DFT (r2SCAN) run on HfTaCo6Be2B2 [P6/mmm] finished: ΔHf = -0.3 eV atom⁻¹
DFT (r2SCAN) run on LuMgBC2 [No. 160] finished: bulk modulus K = 98 GPa
r2SCAN+U run on MnTiO4 [No. 13] finished: calculated direct band gap = 1.83 eV
DFT (r2SCAN) run on Ce2UO6 [No. 164] finished: calculated VBM–CBM gap = 0.0 eV
DFT (r2SCAN) run on copper hydroxide phosphate [No. 58] finished: mass density = 3.97 g/cc, energy relative to competing phases = 4 meV per atom, cohesive energy = 4.55 eV atom⁻¹; vs experiment: density 3.97 g/cm³ (libethenite, single crystal)
DFT (r2SCAN) run on lithium calcium silicate [No. 121] finished: calculated direct band gap = 6.72 eV
rev-vdW-DF2 run on lead(II) oxide [No. 129] finished: mass density = 8.95 g/cc, energy relative to competing phases = -192 meV per atom; vs experiment: density 9.14 g/cm³ (litharge, printed as specific gravity)
DFT-PBEsol run on NbRhSi [No. 62] finished: cell volume per atom = 14 Å3/atom; vs experiment: volume 14.48 Å³/atom (diffraction)
r2SCAN+U run on CrVMoO6 [No. 102] finished: calculated VBM–CBM gap = 0.6 eV
DFT (r2SCAN) run on Fe5PdN4 [P-4m2] finished: net spin moment = 0.3 Bohr magnetons per atom
hybrid DFT (HSE06) run on LaCeFe2O6 [No. 26] finished: calculated direct band gap = 2.33 eV, mass density = 6.71 g/cc
DFT-PBE run on CrTiOBr7 [No. 42] finished: cell volume per atom = 49 Å3/atom